Simulation summary

At the GGA-PBEsol level, orthorhombic SnSi3CGe3 (Amm2, orthorhombic) shows a volume per atom of 18.4 Å³ per atom.
According to RPBE+D3, zinc-blende GaN (F-43m) has a volume per atom of 11.7 Å³ per atom. Experiment gives GaN (P63mc) a volume of 11.52 Å³/atom (diffraction).
According to GGA-PBE, tetragonal MoSi2 (pressure: 12 GPa) has a volume per atom of 12.9 Å³ per atom. In the lab, MoSi2 (I4/mmm) at ambient pressure shows a volume of 13.42 Å³/atom (diffraction).
According to MACE-MPA-0 (machine-learned potential), cubic HgSO4 (F-43m, cubic) has a volume per atom of 26.3 Å³ per atom. In experiments on HgSO4 (Pmn21), the volume is 12.59 Å³/atom (diffraction).
According to GGA-PBE, tetragonal CsMn2P2 (I4/mmm, tetragonal) ((110)-plane biaxial strain: -0.75%) has a volume per atom of 21.3 Å³ per atom. In experiments on unstrained CsMn2P2 (I4/mmm), the volume is 23.87 Å³/atom (diffraction).
According to GGA-PBEsol, Li3Al2GaO6 (C2/m) has a volume per atom of 8.3 Å³ per atom.
According to GGA-PBE, tetragonal RuNiAl2 (P4/mmm, tetragonal) has a volume per atom of 12.9 Å³ per atom.
At the r2SCAN meta-GGA level, Hg2SeTe (P3m1) shows a volume per atom of 32.5 Å³ per atom.
According to GGA-PBE, monoclinic HfTi2VSe8 (P2, monoclinic) has a volume per atom of 24.6 Å³ per atom.
According to GFN1-xTB (tight binding), hexagonal diamond Si (P63/mmc, hexagonal) (+2.4% axial strain in the [0001] direction) has a volume per atom of 22.4 Å³ per atom. Experiment gives unstrained Si (Fd-3m) a volume of 20.02 Å³/atom (diffraction).
At the r2SCAN meta-GGA level, cubic Li2InPb (Fm-3m, cubic) shows a volume per atom of 20.7 Å³ per atom.
At the r2SCAN meta-GGA level, hcp Ti ((0001)-plane biaxial strain: +1%) shows a volume per atom of 17.5 Å³ per atom. Experimentally, unstrained Ti (P63/mmc) has a volume of 17.64 Å³/atom (diffraction).
At the PET-OMat-S (machine-learned potential) level, hexagonal GdZn2 (P6/mmm, hexagonal) (pressure: 3 GPa) shows a volume per atom of 20.0 Å³ per atom.
At the GGA-PBE level, SrAl2HfO6 (R32) shows a volume per atom of 10.5 Å³ per atom.
At the PBE+D4 level, InS (R3m) shows a volume per atom of 26.1 Å³ per atom. When InS (Pnnm) is measured, the volume is 23.29 Å³/atom (diffraction).
At the GGA-PBE level, rock-salt NaF ((111)-plane biaxial strain: +1.5%) shows a volume per atom of 13.2 Å³ per atom. Measurements on unstrained NaF (Fm-3m) find a volume of 12.44 Å³/atom (303 K, diffraction).
According to MACE-MPA-0 (machine-learned potential), orthorhombic AlTaS4 (Cmmm, orthorhombic) (-2% axial strain in the [100] direction) has a volume per atom of 20.2 Å³ per atom.
According to CHGNet 0.3.0 (machine-learned potential), trigonal SnSi2 (P3m1, trigonal) ((0001)-plane biaxial strain: -1.2%) (remark: doubtful: it relaxed to a cell whose proportions differ from the given one's by over 8%) has a volume per atom of 24.7 Å³ per atom.
According to GGA-PBEsol, tetragonal SrAg2Ge2 (I4/mmm, tetragonal) has a volume per atom of 20.8 Å³ per atom. Measurements on it find a volume of 21.49 Å³/atom (diffraction).
According to GGA-PBEsol, CsCl-type RhAl has a volume per atom of 13.3 Å³ per atom.
At the GGA-PBE level, tetragonal Sr2HfTiO6 (P4/mmm, tetragonal) shows a volume per atom of 13.2 Å³ per atom.
At the MACE-MPA-0 (machine-learned potential) level, monoclinic In3AlB2N6 (Cm, monoclinic) (pressure: 2.5 GPa) shows a volume per atom of 11.1 Å³ per atom.
At the GGA-PBE level, orthorhombic WTiO4 (Cmmm, orthorhombic) (+2.4% axial strain in the [010] direction) shows a volume per atom of 11.2 Å³ per atom.
According to GGA-PBE, orthorhombic W2IrAg (Pmm2, orthorhombic) (pressure: 3 GPa) has a volume per atom of 15.5 Å³ per atom.
According to GGA-PBE, CsMgBr3 (P63/mmc) has a volume per atom of 35.0 Å³ per atom.
At the GGA-PBE level, wurtzite GaSb shows a volume per atom of 30.0 Å³ per atom.
At the r2SCAN+D3(BJ) level, hexagonal B2NP (P-6m2, hexagonal) shows a volume per atom of 13.2 Å³ per atom.
At the r2SCAN meta-GGA level, tetragonal SrCaTi2O6 (I-42m, tetragonal) (+0.5% axial strain in the [110] direction) shows a volume per atom of 11.6 Å³ per atom.
According to r2SCAN meta-GGA, rhombohedral GaSc3O6 (R3, rhombohedral) has a volume per atom of 11.2 Å³ per atom.
According to r2SCAN meta-GGA, cubic AuIn2 (Fm-3m, cubic) has a volume per atom of 23.5 Å³ per atom. In experiments on it, the volume is 22.91 Å³/atom (diffraction).
According to EDIP (force field), 3C-SiC ((111)-plane biaxial strain: +2%) has a volume per atom of 10.7 Å³ per atom. In the lab, unstrained SiC (F-43m) shows a volume of 10.35 Å³/atom (diffraction).
According to GFN1-xTB (tight binding), trigonal GeSi5C6 (P3m1, trigonal) (-1.5% axial strain in the [11-20] direction) has a volume per atom of 11.3 Å³ per atom.